First-principles data

At the SevenNet-0 (machine-learned potential) level, Cu2 Mn1 Se4 Si1 in I$\bar{4}$2m ((001)-plane biaxial strain: +1.6%, cell clamped out of plane) shows a lowest zone-center optical phonon frequency (negative if imaginary) of 53.91 cm-1.
According to HSEsol, La1 Pt1 Sn1 in P$\bar{6}$m2 (under biaxial strain of -2.4% in the (11$\bar{2}$0) plane) (remark: without LO-TO splitting) has a maximum zone-center phonon frequency (no LO-TO splitting) of 185 cm-1.
According to PET-OMat-S (machine-learned potential), Cd1 Pb2 S3 in Immm has a ΔE$_f$ of -0.52 eV atom⁻¹.
At the GGA-PBEsol level, Cd4Zn2Se2TeS3 in P1 shows a v$_L$ (polycrystal) of 3.986 km s⁻¹, a shear sound speed (polycrystalline) of 1.918 km s⁻¹ and a Debye temperature from elastic constants of 219.0 K.
At the DFT-LDA level, Fe1 Ga1 in Cmcm (remark: not the ground state) shows a total magnetic moment per atom of 0.90 μ_B/atom.
According to PET-MAD-S 1.6 (machine-learned potential), Sr2LaAgF8 in I4/mmm has a polycrystalline shear modulus in the Voigt-Reuss-Hill approximation of 29.13 GPa, a polycrystalline Young's modulus (Hill) of 77.00 GPa, an elastic constant C$_{11}$ of 108.5 GPa, an elastic constant C$_{12}$ of 51.15 GPa, an elastic constant C$_{13}$ of 51.68 GPa and an elastic constant C$_{33}$ of 123.5 GPa.
According to PET-OMAD-S (machine-learned potential), I4 Sc2 Se1 in I4/mmm (remark: without LO-TO splitting) has a maximum zone-center phonon frequency (no LO-TO splitting) of 134 cm-1.
At the HSE level, TiMo2Al in Ama2 (remark: doubtful: it includes the strain energy of another functional's geometry) shows a ΔE$_f$ of -0.25 eV atom⁻¹.
According to GGA-PBEsol, ordered Rb$_{0.5}$K$_{0.5}$NbO$_3$ in R3m has a calculated bandgap of 2.30 eV.
When Cs1 I3 V1 (P63/mmc) is measured, the volume is 38.72 Å³/atom (diffraction). At the HSE level, Cs1 I3 V1 in P6$_3$/mmc (remark: not the ground state) shows a volume of 41.6 Å³ per atom.
According to r²SCAN, ordered CuAlS$_{0.5}$Te$_{1.5}$ in C2 has an average high-frequency dielectric constant of 8.070 and a zero-frequency electronic refractive index (directional average) of 2.841.
According to OFR2, Be1 Te2 Zn1 in P$\bar{4}$m2 has a volume of 25.0 Å³ per atom.
At the GGA-PBEsol level, Ta5V2 in R-3m shows a lowest zone-center optical phonon frequency (negative if imaginary) of 84.07 cm-1, a basal-plane ρ$_e$-ph at 300 K of 26.82 μΩ cm, a ρ$_{ph}$(300 K) along c of 24.25 μΩ cm, a λ$_e$-ph of 0.925 and a 300 K electron mean free path of 2.544 nm.
In the lab, unstrained SiC (wurtzite, P63mc) shows a refractive index of 2.654. At the HSE06+BSE level, 10H-silicon carbide in P3m1 (under uniaxial strain of +1% in the [0001] direction) shows a n at 589 nm including e–h interaction of 2.645.
According to MACE-MPA-0 (machine-learned potential), Co2CuSi2 in P4/mbm has a volume of 11.3 Å³ per atom.
According to vdW-DF, L12 Mg$_3$In in Pm$\bar{3}$m has a volume of 23.8 Å³ per atom.
Measurements on unstrained CdTe (F-43m) find a volume of 34.01 Å³/atom (diffraction). According to HSE, cinnabar-type cadmium telluride in P3$_1$21 (under uniaxial strain of -0.5% in the [1$\bar{1}$00] direction) has a volume of 31.3 Å³ per atom.
According to r²SCAN, I4 In2 Se1 in I4/mmm has a ΔE$_f$ of -0.39 eV atom⁻¹.
At the r²SCAN level, Hf1 Pt3 Sn3 Zr2 in Amm2 (lattice parameters set to HfZr$_2$Pt$_3$Zn$_3$ values) shows a lowest zone-center optical phonon frequency (negative if imaginary) of -71.43 cm-1.
At the r²SCAN level, Mo1 Nb6 in C2/m shows a lowest zone-center optical phonon frequency (negative if imaginary) of 95.78 cm-1.
According to vdW-DF2, Ta3 W1 Zr2 in R$\bar{3}$m has a DOS within ~0.2 eV of E$_F$ of 1.669 states/eV per atom.
At the HSE level, Mn1 Na2 Sn1 Te4 in P$\bar{4}$ (remark: doubtful: it relaxed to a cell whose proportions differ from the given one's by over 8%) shows a ΔE$_f$ of -0.68 eV atom⁻¹.
At the HSE level, Ge1 In1 N2 Zr4 in P$\bar{6}$m2 shows a calculated bandgap of 0.00 eV.
At the r²SCAN+SOC level, In2 Ni3 Ti1 in P4/mmm shows a volume of 14.5 Å³ per atom.
At the MS-PBEl level, Ag3 Zn1 in Pm$\bar{3}$m shows a DOS within ~0.2 eV of E$_F$ of 0.265 states/eV per atom and a mean carrier speed at the Fermi energy of 12.00 10⁵ m/s.
According to HSE, CsAg2Cl3 in Immm has a calculated bandgap of 3.05 eV.
At the GGA-PBEsol level, TiMnAu4 in C2/m shows a total magnetic moment per atom of 0.71 μ_B/atom.
According to WC, Au5 Fe1 in Cmmm has a DOS within ~0.2 eV of E$_F$ of 0.835 states/eV per atom, a DOS spin polarization near E$_F$ of -65.28 % and a largest local magnetic moment (spin contribution) of 3.177 μ_B.
According to r²SCAN, iron(III) tantalate in I$\bar{4}$m2 (under biaxial strain of -2.4% in the (001) plane) has a volume of 12.1 Å³ per atom.
According to GGA-PBEsol, sphalerite (zinc sulfide) (under biaxial strain of +2% in the (110) plane) has a strain energy E$_s$ of 5.908 meV/atom and a half-trace of the in-plane stress tensor (compression negative) of 2.858 GPa.
At the GGA-PBEsol level, ordered GeS$_{0.5}$Te$_{0.5}$ in Cm (under biaxial strain of +0.5% in the (100) plane) (remark: without LO-TO splitting) shows a maximum zone-center phonon frequency (no LO-TO splitting) of 208 cm-1.
According to GGA-PBEsol, ordered Cd$_{0.4}$Hg$_{0.4}$Zn$_{0.2}$S in R3m has a compression modulus of 63 GPa.